First-principles data

When Pd in Fm-3m is calculated with LDA, the V/N is 14.1 Å³/atom. In experiments on Pd (Fm-3m), the volume is 14.75 Å³/atom (diffraction).

When FeCoNi in P3m1 (uniaxial strain ε = -3% along [0001]) is calculated with GGA-PBEsol, the V/N is 10.5 Å³/atom.